compound, space group, system, observed, theory, remark, calculated E_g [eV]
Ba2 O6 Se1 Sr1, "Fm-3m, cubic", lattice parameters set to Ba2CaSeO6 values, -, GW (G0W0@r2SCAN), -, 5.77
Ir2RhPt, I-4m2, -, -, WC, -, 0.00
As1 P1, "P-3m1, trigonal", under 2 GPa pressure, "P0.5As0.5 (alloy, Cmce) at ambient pressure: band gap = 0.26 eV (absorption edge from polarised infrared reflection)", r2SCAN+D4, -, 0.00
Al3 As1 Sb2, "Imm2, orthorhombic", under 6 GPa pressure, -, HSE06, -, 1.51
Nb4 S3 Se2 Te3, "P3m1, trigonal", -, -, HISS, -, 0.00
BaSrAg4, Immm, on the lattice of BaSrCu4, -, r2SCAN+rVV10, -, 0.00
Ni3In2Se2 shandite, -, under 16 GPa pressure, -, HSE06, -, 0.00
ordered Sn0.125Ge0.625Si0.25, "I-4, tetragonal", -, -, rev-vdW-DF2, doubtful: the gap is so narrow that the bands may be crossed or inverted, 0.04
Bi2 O2 Te1, "I4/mmm, tetragonal", "(001) biaxial strain, ε = +0.8%", -, HSE06, -, 0.27
Ti4Al3, P6/mmm, -, -, HSE06, -, 0.00
Zn4P2IBr, I-4, -, -, r²SCAN, -, 2.28
Cl1 I5 P3 Rh3, "P31m, trigonal", -, -, HSE06+D3(BJ), -, 0.56
TaNb3Se2, P4mm, +3% biaxial strain in the (001) plane, -, HSE06+D3(BJ), -, 0.00
Ba4 C2 Cu1 Li1 O10, "I-42m, tetragonal", uniaxial strain ∥ [100]: -0.75%, -, PBEsol, -, 1.10
Hf1 N1 Sc1, "P-6m2, hexagonal", -, -, HSE06, -, 0.00
Al1 Ba2 O6 Ta1, "Fm-3m, cubic", uniaxial strain ∥ [001]: +1%, -, CAM-B3LYP, -, 8.29
Ba1 F6 Si1, "R-3m, rhombohedral", -, -, B3LYP, -, 10.38
Al2 C1, "P-3m1, trigonal", -, -, r²SCAN, -, 0.00
Ta7Pt, I4/mmm, "-1.5% uniaxial strain along [100], other dimensions held", -, PBEsol, -, 0.00
TaW2B6, R-3m, -, -, HSE06, -, 0.00
Cd1 Hg3 Se3 Te1, "R3m, rhombohedral", -, -, HISS, -, 0.54
InAl4N2As3, R3m, -, -, HISS, -, 0.00
Nb1 S1 Se3 W1, "P3m1, trigonal", -, -, HISS, -, 0.00
B2 PdCu, "Pm-3m, cubic", "(111) biaxial strain, ε = -0.5%", "unstrained PdCu (Pm-3m): band gap = 0 eV (metallic, no gap)", HISS, -, 0.00